{"compound": "Rb2NaAl6F21 (rubidium sodium aluminum fluoride)", "space_group": "C2", "system": "Ba_Rb defect", "method": "r2SCAN with HSE06 band edges", "remark": "further charges may be stable; By its imaginary polar vibration the perfect crystal would distort at 0 K, and these numbers are for the undistorted form", "charge-state transition level (0/+) referenced to the VBM [eV]": 8.31, "charge-state transition level (0/+) under the CBM [eV]": 1.25}
{"compound": "Mg2ZnSeS2", "space_group": "Cmc21", "system": "v_Mg defect, in the growth that favours it most", "method": "r2SCAN with HSE06 band edges", "formation energy at the VBM for charge state -2 [eV]": 5.57}
{"compound": "WMoS4 (tungsten molybdenum sulfide)", "space_group": "Amm2", "system": "Re_Mo defect", "method": "r2SCAN+rVV10 with HSE06 band edges", "no-phonon line energy for hole trapping by the defect in charge state 0 [eV]": 1.17, "Franck–Condon relaxation energy on hole trapping by the 0 charge state [eV]": 0.17, "average vibrational quantum for hole capture by a center of charge 0 [meV]": 23, "Huang–Rhys factor (lower bound) for hole capture in the 0 charge state": 7.3, "classical hole capture barrier from the configuration coordinate diagram (initial charge 0) [eV]": 1.47, "emission peak energy for radiative hole capture in charge state 0 [eV]": 1.00}
{"compound": "Zr2AlC MAX phase", "space_group": "P63/mmc", "system": "neutral Al vacancy, Al-rich", "method": "r2SCAN", "formation energy E_f [eV]": 2.4}
{"compound": "SnNbS2 (tin niobium sulfide)", "space_group": "P63/mmc", "method": "r2SCAN", "mean atomic volume [Å³ per atom]": 21, "lab value": "volume 20.78 Å³/atom (diffraction)"}
{"compound": "2H-CuInO2", "space_group": "P63/mmc", "system": "(10-10) surface, ending in CuO2 over 2 In", "method": "r2SCAN", "surface energy σ [J m-2]": 0.8}
{"compound": "Ca3CoIrO6 (calcium cobalt iridium oxide)", "space_group": "R-3c", "system": "(10-11) surface, outermost layer Ca, subsurface O, from the bulk band edges", "method": "HSE06", "ionization energy [eV]": 4.9}
{"compound": "alpha-Si3N4", "space_group": "P31c", "system": "interstitial Al, in the growth that favours it most", "method": "r2SCAN with HSE06 band edges", "formation energy with the Fermi level at midgap [eV]": 5.25}
{"compound": "SrRh2F11 (strontium rhodium fluoride)", "space_group": "I4/mcm", "system": "(110) surface, outermost layer F (out of Rh2F4), subsurface RhF4, from the bulk band edges", "method": "HSE06", "ionization energy [eV]": 8.1}
{"compound": "β-GeSe2", "system": "O_Se defect, site 4e at 0.43 0.17 0.4", "method": "r2SCAN+rVV10 with HSE06 band edges", "charge-state transition level (2-/0) referenced to the VBM [eV]": 2.32, "charge-state transition level (2-/0) under the CBM [eV]": 0.12}
{"compound": "PdGeSeS2", "space_group": "C2/m", "system": "Al_Ge defect, in the growth that favours it most", "method": "r2SCAN+rVV10 with HSE06 band edges", "formation energy with the Fermi level at midgap [eV]": 0.71}
{"compound": "baddeleyite-type HfO2", "system": "nearest-neighbor S_O–S_O pair", "method": "r2SCAN", "remark": "the host may rearrange around S_O–S_O(+8); S_O–S_O(+8) may not be converged; a level of S_O–S_O may be missing", "metastable charge-state transition level (7+/8+) referenced to the VBM [eV]": 0.36}
{"compound": "GaCrSe3 (gallium chromium selenide)", "space_group": "Cmc21", "method": "HSE06", "calculated monolayer bandgap Eg [eV]": 1.73}
{"compound": "MnMoTeO6", "space_group": "P21212", "system": "(013) surface, outermost layer half a layer of O, subsurface half a layer of Te, O (out of MnO2), half a layer of O, Mo, half a layer of O, half a layer of O, half a layer of O, MnO (out of MnO2), half a layer of Te, MnO2, half a layer of O and Mo", "method": "r2SCAN+U+rVV10", "surface relaxation Δz of the outer O atoms (relative to the slab center, outward positive) [angstrom]": -0.18}
{"compound": "SrRuO3 (strontium ruthenium oxide)", "space_group": "Pnma", "system": "(010) surface, outermost layer SrO, subsurface O and, on the other side, outermost layer O, subsurface Ru", "method": "r2SCAN", "average surface energy [J m-2]": 1.34, "mean direction-averaged surface stress (tensile positive) [N/m]": 2.3}
{"compound": "HfGe2", "space_group": "Cmcm", "system": "dilute B solute on Ge's site", "method": "r2SCAN", "ΔH_soln (at solute saturation) [eV]": 1.50, "ΔV on adding the solute [Å³ per solute atom]": -12.0}